{"formula": "wurtzite BeTe", "case": "-1.2% biaxial strain in the (0001) plane", "xc": "DFT-PBEsol", "total energy per atom referenced to zero strain [meV/atom]": 3.336, "average in-plane stress (tensile positive) [GPa]": -1.873}
{"formula": "Cd3HgTe4", "sg": "R3m", "case": "at 0.5 GPa", "xc": "PET-MAD-S 1.6 (machine-learned potential)", "volume per atom [A^3/atom]": 34.8}
{"formula": "Ti2CO", "sg": "R3m", "xc": "DFT-PBEsol", "intrinsic resistivity at 300 K [μΩ cm]": 30.1}
{"formula": "ZrTiCl5F", "sg": "I4mm", "xc": "SOGGA", "remark": "not the ground state", "calculated band gap [eV]": 0.00}
{"formula": "intermetallic Ti2NbSn", "sg": "Cmcm", "xc": "PET-OMat-S (machine-learned potential)", "formation enthalpy [eV per atom]": -0.34}
{"formula": "Al4Se3O2", "sg": "C2/m", "xc": "DFT (LDA)", "density of electronic states g(E) within roughly 0.2 eV on either side of the Fermi level [states/eV per atom]": 0.205}
{"formula": "intermetallic Cu2Ga3", "sg": "P-3m1", "xc": "DFT-r2SCAN", "formation enthalpy [eV per atom]": -0.04}
{"formula": "intermetallic Zr4PdAu", "sg": "Cmmm", "xc": "DFT-PBEsol", "density of electronic states g(E) within roughly 0.2 eV on either side of the Fermi level [states/eV per atom]": 0.654, "Voigt–Reuss–Hill shear modulus [GPa]": 42.52, "Hill-averaged Young's modulus [GPa]": 115.3, "direction-averaged Drude plasma frequency [eV]": 3.654, "orientation-averaged ρλ product [10⁻¹⁶ Ω m²]": 19.25, "Poisson's ratio (Hill)": 0.355}
{"formula": "wolframite-type MgMoO4", "case": "-2.4% biaxial strain in the (001) plane", "xc": "DFT-PBEsol", "lowest q = 0 optical phonon frequency ν_opt (minus sign if imaginary) [cm^-1]": 112.0, "average electronic part of the relative permittivity": 5.000, "static refractive index n(0) averaged over directions": 2.236, "measured": "unstrained MgMoO4 (C2/m): refractive index = 1.82 (powder, at 589 nm, least principal value, grain immersion in white light)"}
{"formula": "manganese nitride Mn8N", "sg": "Fm-3m", "xc": "DFT-PBEsol", "remark": "doubtful", "formation enthalpy [eV per atom]": -0.20}
{"formula": "intermetallic Ti8Mo2NiPt", "sg": "I4/mmm", "case": "+1.5% biaxial strain in the (100) plane, other dimensions held", "xc": "DFT-r2SCAN", "density of electronic states g(E) within roughly 0.4 eV on either side of the Fermi level [states/eV per atom]": 1.307, "total energy per atom referenced to zero strain [meV/atom]": 7.281, "average in-plane stress (tensile positive) [GPa]": 4.713}
{"formula": "strontium scandium oxide SrSc2O4", "sg": "Fd-3m", "xc": "revM06", "calculated min. direct gap [eV]": 7.710}